Q: What does r2SCAN give for scheelite-type silver pertechnetate (I41/a, tetragonal)?
A: The volume is 13.5 Å³/atom.
When it is measured, the volume is 13.84 Å³/atom (100 K, diffraction).

Q: What does r2SCAN give for Sr3BO3P (P63/mmc, hexagonal)?
A: The highest polar longitudinal frequency is 1300 cm-1.

Q: What does r²SCAN+U give for orthorhombic gallium ferrite (remark: without LO-TO splitting)?
A: The highest zone-center phonon is 749 cm-1.

Q: What does r2SCAN give for the O 1s XPS peak of Y7LaO12 (C2/c, monoclinic) (reference: IrO2, in space group 136)?
A: The binding energy from the valence band top is 527.45 eV, the binding energy shift is -2.55 eV, the initial state part of the shift is -4.18 eV and the screening part of the shift is 1.63 eV.